C6H8Cl3NO (P21/c): theory against experiment

Volume
- lab: 12.38 Å³/atom (299 K, diffraction)
- calculated, r2SCAN+rVV10: 11.9 Å³/atom